V<sub>2</sub>SeTe<sub>3</sub> in P3m1, neutral missing Te atom (site 3 of 3), 24-atom cell, chemical potentials of the pure elements
functional: LDA
remark: doubtful: it includes the strain energy of another functional's geometry
formation enthalpy: 1.31 eV

LiYCu<sub>4</sub> in F-43m, neutral O at an interstitial site, 24-atom cell, chemical potentials of the pure elements
functional: LDA
remark: doubtful: it includes the strain energy of another functional's geometry
formation enthalpy: -3.81 eV

Ga<sub>3</sub>PBi<sub>2</sub>(100) surface in Imm2, d<sub>slab</sub> = 4.2 Å
functional: PBEsol
CBM depth below vacuum: 3.72 eV

ScZnAlO<sub>4</sub>(11-20) surface in R3m, d<sub>slab</sub> = 8.0 Å
functional: PBE
remark: doubtful: it includes the strain energy of another functional's geometry
γ<sub>surf</sub>: 1.07 J/m²

TaMoS<sub>4</sub>, 2D sheet
functional: LDA
remark: doubtful: it includes the strain energy of another functional's geometry
alloy formation energy referenced to the corresponding MoS<sub>2</sub> and TaS<sub>2</sub> sheets: 22.39 meV atom⁻¹

Sc<sub>2</sub>YInO<sub>6</sub> in R3
functional: PBEsol
m<sub>e</sub>*: 0.52 m0

CdCl2-type nickelous chloride, 2D sheet, layer number N = 1
functional: PBE+D3(BJ)
valence band maximum below the vacuum level: 6.55 eV

4H-germanium
functional: PBE
V/N: 23.9 Å^3/atom
observed: Ge (Fd-3m): volume = 22.64 Å³/atom (298 K, diffraction)

beta-gallium sesquioxide in C2/m
functional: HSE06@PBE
calculated VBM–CBM gap: 3.99 eV
observed: band gap = 4.8 eV

PdPb<sub>2</sub>(101) surface in I4/mcm, d<sub>slab</sub> = 6.8 Å
functional: r2SCAN
work function Φ: 3.96 eV

NbWS<sub>4</sub> in Pm
functional: PBE+D3(BJ)
a: 5.615 Å
lattice constant b: 3.233 Å
c: 6.176 Å
volumetric mass density: 6.296 g/cm^3
mean nearest-neighbor separation: 2.418 Å
∠(a, c) of the conventional cell: 107.7 deg

Ge3Si4 in Imm2
functional: PBEsol
a: 3.917 Å
lattice constant b: 3.920 Å
c: 38.76 Å

FePt<sub>2</sub>Ni(110) surface in Pmmm, d<sub>slab</sub> = 8.6 Å
functional: MACE-MPA-0 (machine-learned potential)
γ<sub>surf</sub>: 1.75 J/m²

lithium fluoride (LiF)
functional: r2SCAN
ε<sub>∞</sub> (isotropic average): 1.993
directionally averaged long-wavelength refractive index: 1.412
birefringence n<sub>∥</sub> − n<sub>⊥</sub> relative to the optic axis: 0.000
observed: electronic permittivity = 1.92 (rock salt), refractive index = 1.38 (visible)

InGaAsSb in Pmm2, Pb substituting for Ga, 1 in 8
functional: MACE-MPA-0 (machine-learned potential)
substitutional energy: 0.81 eV

SrPb<sub>3</sub> in Pm-3m
functional: PBE
remark: doubtful
density of states within about 0.4 eV of the Fermi energy: 0.464 states/eV per atom